DFT results

1. K2Te [Fm-3m]: PBEsol formation energy -1.00 eV/atom
2. La3CdHg2 [P-3m1]: LDA density of states within about 0.4 eV of the Fermi level 1.070 states/eV per atom
3. face-centered cubic Li, +3.6% biaxial strain in the (110) plane: MEAM (force field) energy relative to the unstrained cell 4.414 meV/atom, mean in-plane stress, positive in tension 0.897 GPa
4. vacancy-ordered double perovskite Cs2SnCl6 [Fm-3m], +0.5% biaxial strain in the (001) plane: PBEsol mean electron effective mass 0.55 m_e
5. CuAl4 [I4/mmm]: PBEsol density of states within about 0.2 eV of the Fermi level 0.346 states/eV per atom, Drude plasma energy (mean over directions) 9.280 eV, Drude plasma energy (in the basal plane) 9.742 eV, resistivity times mean free path, ρλ (mean over directions) 7.152 10⁻¹⁶ Ω m², resistivity times mean free path, ρλ (in the basal plane) 6.645 10⁻¹⁶ Ω m²
6. hexagonal diamond Si [P63/mmc], at 2 GPa: PBEsol shear modulus (Hill average) 61.03 GPa, Young's modulus (Hill average) 152.7 GPa, elastic constant C11 195.1 GPa, elastic constant C12 61.80 GPa, elastic constant C13 46.14 GPa; vs observed: Si (Fd-3m) at ambient pressure: shear modulus 65 GPa; Si (phase not stated) at ambient pressure: Young's modulus 160 GPa (membrane material)
7. PbS [P63/mmc]: LDA volume 25.4 Å³/atom; vs observed: PbS (Fm-3m): volume 25.98 Å³/atom (200 K, diffraction)
8. CdCl2 [R-3m], +1.6% uniaxial strain along [11-20]: PBE+D4 volume 25.5 Å³/atom; vs observed: unstrained CdCl2 (R-3m): volume 24.94 Å³/atom (diffraction)
9. WMo2Pt [P4/mmm]: r²SCAN volume 15.4 Å³/atom
10. Nb2TiC3 [P-3m1]: PBEsol volume 10.7 Å³/atom
11. L21 ZrNi2Al: PBEsol bulk modulus 166 GPa
12. ordered Mg0.75Zn0.25O [Cm]: PBEsol transverse speed of sound in a polycrystal 3.504 km/s, elastic Debye temperature 514.1 K